Calculated properties

Q: What does rSCAN give for TiNiP (space group P-6m2)?
A: The volume is 13.0 Å³/atom.

Q: What does HSE06 give for Mg3BN3 (space group P4/mmm) (at 4 GPa)?
A: The volume is 10.3 Å³/atom.
Experiment gives Mg3BN3 (P63/mmc) at ambient pressure a volume of 12.46 Å³/atom (diffraction).

Task: estimate the SG4 result for Pd2Y3Zn (space group P4/mmm, No. 123).
Answer: volume 21.1 Å³/atom

Q: What does PBEsol give for Al2BiLaO6 (space group Imm2, No. 44) (-1.5% [100] uniaxial strain)?
A: The volume is 10.7 Å³/atom.

Task: estimate the r2SCAN result for Br4CsGeRb (space group I4mm, No. 107).
Answer: volume 38.0 Å³/atom

Q: What does N12 give for C2CsKPt (space group P3m1, No. 156)?
A: The volume is 26.8 Å³/atom.

Q: What does MS0 give for RuCuAl4 (space group R-3m)?
A: The volume is 16.2 Å³/atom.

Task: estimate the HSE06 result for PbSn4SeTe4 (space group I4mm) (+2% biaxial strain in the (100) plane).
Answer: volume 33.0 Å³/atom

Task: estimate the HSE12 result for CuHfTa (space group P4/nmm, No. 129).
Answer: volume 17.5 Å³/atom

Q: What does MACE-MPA-0 (machine-learned potential) give for BiOS (space group I4/mmm, No. 139)?
A: The volume is 19.0 Å³/atom.

Task: estimate the r2SCAN result for Sn3SiO8 (space group Cmmm).
Answer: volume 11.0 Å³/atom

Task: estimate the LDA result for HfOHI (space group R-3m).
Answer: volume 14.9 Å³/atom

Q: What does PBEsol give for CSiTi2 (space group P4/mmm, No. 123) (+0.5% [100] uniaxial strain)?
A: The volume is 13.0 Å³/atom.

Task: estimate the PBEsol result for Cs3HO4Se (space group P-43m, No. 215).
Answer: volume 24.7 Å³/atom

Q: What does PBEsol give for AlB2LuO6 (space group R-3, No. 148)?
A: The volume is 9.5 Å³/atom.

Q: What does r2SCAN give for CuHgInTe3 (space group P1, No. 1)?
A: The volume is 32.0 Å³/atom.

Q: What does PET-MAD-S 1.6 (machine-learned potential) give for AlCuInZr (space group Pmmm, No. 47)?
A: The volume is 17.6 Å³/atom.

Q: What does r2SCAN give for B2PAs (space group P-4m2) (-3.6% uniaxial strain along [100])?
A: The volume is 12.3 Å³/atom.

Q: What does HSE06 give for Al2CFe2Y (space group P4/mmm, No. 123)?
A: The volume is 13.4 Å³/atom.

Task: estimate the LDA result for cubic SnTe (-1.5% [001] uniaxial strain).
Answer: volume 30.5 Å³/atom
In experiments on unstrained SnTe (Fm-3m), the volume is 31.55 Å³/atom (diffraction).

Task: estimate the vdW-DF3-opt1 result for TaTiPd2 (space group P4mm).
Answer: volume 15.8 Å³/atom

Q: What does PBEsol give for Al4As3InNP (space group Cm, No. 8)?
A: The volume is 20.4 Å³/atom.

Q: What does SCAN+rVV10 give for ordered TlCd0.5Zn0.5F3 (space group P4/mmm, No. 123) (under 2 GPa)?
A: The volume is 15.0 Å³/atom.

Q: What does rVV10 give for ordered PtSSe0.5Te0.5 (space group Pm, No. 6)?
A: The volume is 21.3 Å³/atom.

Q: What does HSE06 give for Ni5Pd (space group R32, No. 155)?
A: The volume is 12.3 Å³/atom.

Q: What does PBEsol give for SrPd2In (space group R-3m)?
A: The volume is 23.3 Å³/atom.

Task: estimate the LDA result for AgCs4I3 (space group Cmmm, No. 65) (under 2 GPa).
Answer: volume 45.7 Å³/atom

Task: estimate the MS-B86bl result for CoV2 (space group I4/mcm, No. 140).
Answer: volume 12.5 Å³/atom

Q: What does PET-OMat-S (machine-learned potential) give for As4CoZr2 (space group P-4m2, No. 115)?
A: The volume is 18.1 Å³/atom.

Q: What does PET-OMat-S (machine-learned potential) give for AcKSe2 (space group R-3m, No. 166)?
A: The volume is 35.2 Å³/atom.

Task: estimate the HSE06 result for Al2Nb3W (space group P4/mmm, No. 123).
Answer: volume 16.6 Å³/atom

Task: estimate the HSE12s result for Ag3Zr2 (space group P4/nmm, No. 129).
Answer: volume 19.5 Å³/atom